Calculated properties

## Hf₂NTi₂ (space group Cmmm, No. 65)
DFT (PBEsol) results
volume: 16.2 Å³ per atom

## BrRhS (space group P3m1, No. 156)
rev-vdW-DF2 results
formation energy: -0.61 eV per atom

## thortveitite-type Ge₂O₇Sc₂, external pressure of 9 GPa
DFT (r2SCAN) results
onset of strong absorption (10 per μm): 5.755 eV
reflectance at 589 nm: 9.834 %
refractive index at 589 nm: 1.914
extinction coefficient at 589 nm: 0.000
refractive index at 193 nm: 2.603
extinction coefficient at 193 nm: 0.530
measured: Ge2O7Sc2 (C2/m) at ambient pressure: refractive index 1.847

## MgPbSe₂ (space group Pmc2₁, No. 26)
hybrid DFT (HSE06) results
remark: doubtful
hole mass (harmonic mean over directions): 0.875 m_e

## brannerite-type O₆V₂Zn (space group C2/m, No. 12), biaxially strained by -1.5% in the (010) plane
r²SCAN0 results
calculated smallest direct gap: 4.595 eV
measured: unstrained O6V2Zn (C2/m): smallest direct gap 2.6 eV (powder, diffuse reflectance)

## Mn2B2Si (space group Cmmm)
mBEEF results
density of states within about 0.2 eV of the Fermi level: 0.311 states/eV per atom

## Kr (space group P6₃/mmc, No. 194)
DFT (LDA) results
hole mass (harmonic mean over directions): 1.498 m_e

## Gd₃In₅O₁₂ (space group Ia3̄d, No. 230)
DFT (r2SCAN) results
bulk modulus: 141 GPa

## LiAu2Al (space group Fm-3m), on the lattice of ZrAu2Al
DFT (LDA) results
density of states within about 0.2 eV of the Fermi level: 0.288 states/eV per atom
mean Fermi velocity: 11.72 10⁵ m/s

## C₁₆H₁₀ZnN₄S₄ (space group C2, No. 5)
rVV10 results
calculated smallest direct gap: 2.671 eV

## C6H4BrNO (space group P21/c), at 6 GPa
r²SCAN+D3(BJ)-ATM results
volume: 9.4 Å³ per atom
measured: C6H4BrNO (P21/c) at ambient pressure: volume 12.52 Å³/atom (290 K, diffraction)

## La2ZnPtO6 (space group C2/m)
DFT (PBEsol) results
energy relative to the P21/c structure: 14.94 meV/atom

## tetragonal Ge₂Lu₂O₇
vdW-DF-cx results
remark: doubtful
hole mass (harmonic mean over directions): 2.323 m_e

## Al3Se2 (space group R-3m)
DFT (r2SCAN) results
volume: 19.8 Å³ per atom

## GeNi₅Si (space group P4/mmm, No. 123), (110) in-plane biaxial strain of +2%, no out-of-plane cell relaxation
DFT (PBEsol) results
density of states within about 0.2 eV of the Fermi level: 0.271 states/eV per atom
energy relative to the unstrained cell: 12.49 meV/atom
mean in-plane stress, positive in tension: 8.391 GPa

## HfRh (space group P4/mmm, No. 123)
PET-OMat-S (machine-learned potential) results
remark: without LO-TO splitting
highest zone-center phonon frequency: 142 cm⁻¹